PET-OMAD-S (machine-learned potential) run on TaNb4N5 in P-6m2, No. 187 finished: E_form = -1.35 eV atom⁻¹
PBE+D3(BJ) run on CuSbSe2 in Immm, No. 71 finished: calculated energy band gap = 0.00 eV; vs experiment: CuSbSe2 (Pnma): optical gap = 1.04 eV (taken as an indirect gap, at an unstated temperature, by diffuse reflectance, on a powder)
r2SCAN run on Cu3Sn in P6_3/mmc, No. 194, uniaxially strained by +1.5% along [1-100] finished: mean atomic volume = 14.1 A^3/atom; vs experiment: unstrained Cu3Sn (Cmcm): volume = 14.27 Å³/atom (293 K, diffraction)
LDA run on LiAlZr2O6 in P4/mmm, No. 123 (remark: doubtful: it includes the strain energy of another functional's geometry) finished: E_form = -2.55 eV atom⁻¹
PBE run on Hf3C2 in P6_3/mmc, No. 194 finished: mean atomic volume = 15.3 A^3/atom
MACE-MPA-0+D3(BJ) (machine-learned potential) run on Ba2ZrTiO6 in P4mm, No. 99 finished: energy relative to the Fm-3m phase = 1.60 meV per atom
GW (G0W0 from PBE) run on InGa3Te4 in P3m1, No. 156 finished: calculated energy band gap = 0.96 eV
PBEsol run on LaGaAs in I-4m2, No. 119 finished: E_form = -0.88 eV atom⁻¹
PET-OMat-S (machine-learned potential) run on Hf2TiVO8 in C2/m, No. 12, (001) plane strained biaxially by -1.6% finished: mean atomic volume = 11.5 A^3/atom
r2SCAN run on CoFe in P-6m2, No. 187 finished: electronic density of states near the Fermi level (within about 0.2 eV) = 1.016 states/eV per atom, average Fermi velocity = 3.155 10⁵ m/s, spin polarization near the Fermi level = -75.03 %, maximum site-projected spin moment = 2.809 μ_B; vs experiment: CoFe (ordered CsCl type, Pm-3m): ordered moment = 3.05 μB (for Fe, approximate)
PBEsol run on FeMoSi2 in P2_1, No. 4, (001) plane strained biaxially by +2% finished: net magnetic moment μ = 0.10 Bohr magnetons per atom
r2SCAN run on Rb2AgFe3F12 in C2/m, No. 12 finished: maximum site-projected spin moment = 4.270 μ_B
PET-OMAD-S+D3(BJ) (machine-learned potential) run on ZrPCl in P3m1, No. 156, (0001) plane strained biaxially by -2.4% finished: lowest zone-centre optic mode frequency (negative when imaginary) = 150.5 cm-1
MACE-MPA-0 (machine-learned potential) run on geikielite (MgTiO3) finished: lowest zone-centre optic mode frequency (negative when imaginary) = 211.4 cm-1
PET-OMat-S (machine-learned potential) run on GeSi4C5 in P3m1, No. 156 finished: elastic stiffness coefficient c44 = 148.4 GPa
PBE run on TiSiO4 in F-43m (remark: doubtful) finished: hole effective mass m_h* harmonically averaged over directions = 1.657 m₀